Pb3CdSn2Se6 (space group Amm2, orthorhombic)
functional: r2SCAN
density: 7.159 g/cm3
average nearest-neighbour interatomic distance: 2.892 angstrom
cell parameter a: 6.076 angstrom
unit-cell edge length b: 6.087 angstrom
unit-cell parameter c: 18.13 angstrom
average distance from the Se site to its 6 nearest neighbors: 3.036 angstrom

Mg2Ni3PdAl2 (space group I4mm, tetragonal)
functional: LAK
electronic DOS in a window of about ±0.4 eV centered on the Fermi energy: 0.458 states/eV per atom

Sr3VBiO8 (space group R3m, rhombohedral)
functional: r2SCAN
remark: doubtful
harmonic average of the effective mass of holes over crystal directions: 4.874 m0

AuSeO3 (space group P2_1/m, monoclinic)
functional: PBEsol
volume per atom: 13.4 A^3/atom

RhIr4Al5 (space group P4/mmm, tetragonal)
functional: r2SCAN
formation energy per atom: -1.07 eV/atom

Ga2Al2PSbAs2 (space group Fmm2, orthorhombic)
functional: r2SCAN
⟨ε_∞⟩: 10.23
direction-averaged n(0): 3.198

Ta2CoRu5 (space group I4/mmm, tetragonal)
functional: r2SCAN+rVV10
remark: doubtful: it includes the strain energy of another functional's geometry
formation energy per atom: -0.15 eV/atom

RbK2LaCl6 (space group R3, rhombohedral), under uniaxial strain of +1.5% in the [0001] direction
functional: PBEsol
volume per atom: 35.4 A^3/atom

Na2LaO6I (space group R-3, rhombohedral), biaxial ε_∥ = +1%, (11-20) plane
functional: r2SCAN+rVV10
calculated energy band gap: 3.34 eV

Ti4PtLi (space group P4/mmm)
functional: PBEsol
remark: without LO-TO splitting
top zone-centre optical mode: 390 cm⁻¹

Cr8Al3B (space group P422), on the lattice of W8Al3B
functional: HSE06
softest optical mode frequency at q = 0 (negative if unstable): -58.37 cm⁻¹

NaLuO2 (space group P6_3/mmc, hexagonal)
functional: r2SCAN+rVV10+SOC
calculated minimum direct band gap: 3.881 eV

Sb2Se2Te (space group R3m), -2% uniaxial strain along [0001]
functional: LDA
remark: without LO-TO splitting
top zone-centre optical mode: 189 cm⁻¹

WNi2Au (space group P4/mmm, tetragonal)
functional: PBEsol
second-order elastic constant C13: 187.8 GPa
second-order elastic constant C33: 276.0 GPa
second-order elastic constant C44: 107.0 GPa
free-carrier plasma energy averaged over all directions: 5.852 eV
in-plane Drude plasma frequency: 6.112 eV
Drude plasma energy ħω_p along the c axis: 5.296 eV

Mg3Hg2ZnTe6 (space group P3m1)
functional: DSH
calculated energy band gap: 1.34 eV

GeSi2C2Sn (space group P3m1, trigonal)
functional: PET-OMat-S (machine-learned potential)
softest optical mode frequency at q = 0 (negative if unstable): 100.9 cm⁻¹

ordered Rb2Se0.5Te0.5 (space group R-3m, rhombohedral)
functional: PBEsol
conduction-band effective mass: 0.30 m0

Al4SnO8 (space group C2/m, monoclinic)
functional: PBEsol
transverse wave speed c_T in a polycrystalline solid: 4.525 km/s
Debye temperature derived from elastic moduli: 682.6 K

Rb2LiIrI6 (space group P-3m1)
functional: HSE06
calculated minimum direct band gap: 2.828 eV

HfPtPdCu (space group I-4m2), +2.4% biaxial strain in the (001) plane, other dimensions held
functional: r2SCAN
softest optical mode frequency at q = 0 (negative if unstable): 108.5 cm⁻¹

L12 Mn3Ge
functional: LDA
volume per atom: 11.2 A^3/atom

TiW2Pt (space group Ama2, orthorhombic)
functional: HISS
calculated energy band gap: 0.00 eV

MnP-type PtGe, biaxial ε_∥ = +1.5%, (001) plane
functional: PBEsol
volume per atom: 16.4 A^3/atom
measured: unstrained PtGe (Pnma): volume 16.08 Å³/atom (diffraction)

Mg2NiAg (space group Fm-3m)
functional: r2SCAN
volume per atom: 15.9 A^3/atom